First-principles data

Calculations on FeNi [C2/m] (uniaxially strained by +3% along [010]) with PW91 yield a density of states N(E) averaged over approximately EF ± 0.2 eV of 0.971 states/eV per atom, an average Fermi velocity of 2.598 10⁵ m/s, a near-EF spin polarization of -65.32 % and a largest local spin magnetic moment μ_spin of 2.578 μB. In experiments on unstrained Fe0.5Ni0.5 (alloy, Fm-3m), the ordered moment is 2.6 μB (for Fe, neutron diffraction and magnetometry).
With PBEsol, we obtain for AuBi3Ag3Sb [Pmm2] a cell volume per atom of 24 Å^3/atom.
Calculations on LiHTa2O6 [R3] with rSCAN (remark: doubtful: it includes the strain energy of another functional's geometry) yield a formation energy from the elements of -2.4 eV/atom.
Calculations on zinc-blende ZnS [F-43m] (+2% strain along [111], no Poisson relaxation) with PBEsol yield a calculated band gap of 2.0 eV. When ZnS (sphalerite, F-43m) is measured, the band gap is 3.8 eV (p-type).
With PBE, we obtain for VWS4 [P-6m2] (uniaxially strained by +1% along [1-100]) a density of states N(E) averaged over approximately EF ± 0.2 eV of 0.275 states/eV per atom, a near-EF spin polarization of -44.08 % and a largest local spin magnetic moment μ_spin of 0.815 μB.
With MACE-MPA-0 (machine-learned potential), we obtain for NiPtFeMn [P4mm] (remark: not the ground state) a second-order elastic constant C11 of 152.1 GPa, a second-order elastic constant C12 of 211.1 GPa, a second-order elastic constant C13 of 157.5 GPa, a second-order elastic constant C33 of 190.4 GPa and a second-order elastic constant C44 of 95.75 GPa.
Calculations on Zn2CdO3 [Cm] with RPBE yield a CBM effective mass of 0.09 m0.
With non-SCC DFTB (tight binding), we obtain for α-quartz silicon dioxide (-2% biaxial strain parallel to (0001)) (remark: without LO-TO splitting) an ω_max(Γ) of 1170 cm^-1. When unstrained SiO2 (P3221) is measured, the highest zone-centre phonon is 1157 cm⁻¹ (1.5 K, infrared reflectivity fit).